DFT results

When TaMo5 intermetallic (Cmmm, No. 65) (under 5 GPa) is calculated with EAM (force field), the mean atomic volume is 16 Å³ per atom. When ZrAuGa (P63/mmc) is calculated with SCAN+rVV10, the mean atomic volume is 18 Å³ per atom. We ran HISS+SOC on RuAu3 intermetallic (Pm-3m, No. 221) and found that its mean atomic volume is 17 Å³ per atom. When BiSbSTeSe (Cm, No. 8) (-1% equibiaxial strain in (100)) is calculated with rVV10, the mean atomic volume is 30 Å³ per atom. We ran hybrid DFT (HSE06) on the gold aluminum telluride AuAlTe2 (I-42d, No. 122) and found that its mean atomic volume is 30 Å³ per atom. When ZrMn2Ti3Nb3Au3 (Cmm2) is calculated with DFT-PBEsol, the mean atomic volume is 16 Å³ per atom. We ran DFT (r2SCAN) on the scandium titanium oxide Sc2Ti2O7 (C2/m, No. 12) and found that its mean atomic volume is 13 Å³ per atom. When the hafnium vanadium carbide Hf2V2C3 (I4/mmm, No. 139) is calculated with DFT (r2SCAN), the mean atomic volume is 12 Å³ per atom. We ran PET-OMAD-S (machine-learned potential) on cubic Rb2SiF6 (Fm-3m) and found that its mean atomic volume is 17 Å³ per atom. When rock-salt silver chloride (uniaxial strain ε = +0.8% along [111]) is calculated with PET-OMAD-S (machine-learned potential), the mean atomic volume is 20 Å³ per atom. As measured, unstrained AgCl (Fm-3m) has a volume of 21.33 Å³/atom (diffraction). We ran HSE03 on Rh2Cu3 intermetallic (R-3m, No. 166) (+0.5% equibiaxial strain in (0001)) and found that its mean atomic volume is 13 Å³ per atom. When Cd2Br3Cl3 (C2) (at 0.5 GPa) is calculated with DFT-PBEsol, the mean atomic volume is 30 Å³ per atom. We ran DFT-PBEsol on the francium scandium fluoride Fr3ScF6 (I4/m, No. 87) and found that its mean atomic volume is 23 Å³ per atom. When AlGa3PN3 (Pm, No. 6) (uniaxial strain ε = -1.6% along [100]) is calculated with DFT-PBEsol, the mean atomic volume is 13 Å³ per atom. We ran hybrid DFT (HSE06) on B4AlN2As3 (R3m, No. 160) and found that its mean atomic volume is 12 Å³ per atom. We ran r²SCAN+SOC on SrPt2ZnIn intermetallic (I-4m2, No. 119) and found that its mean atomic volume is 21 Å³ per atom. We ran HISS on LuPd2Ag (P4/mmm) and found that its mean atomic volume is 17 Å³ per atom. We ran HSEsol on the francium rubidium silver telluride FrRbAg2Te2 (C2/m, No. 12) and found that its mean atomic volume is 35 Å³ per atom. We ran PET-OMat-S (machine-learned potential) on Al2MgGeN4 (I-42m, No. 121) and found that its mean atomic volume is 11 Å³ per atom. We ran DFT (r2SCAN) on ZnV4C2P (P-6m2, No. 187) and found that its mean atomic volume is 11 Å³ per atom. We ran rVV10 on the bismuth aluminum selenide BiAlSe3 (R3m, No. 160) and found that its mean atomic volume is 26 Å³ per atom. We ran DFT-PBEsol on Sc6CoNi3Zn2 (I4mm) and found that its mean atomic volume is 16 Å³ per atom. We ran DFT (r2SCAN) on FrGe2F5 (I4/mmm, No. 139) and found that its mean atomic volume is 17 Å³ per atom. When ScIrCo4 intermetallic (F-43m, No. 216) is calculated with r²SCAN+rVV10, the mean atomic volume is 13 Å³ per atom.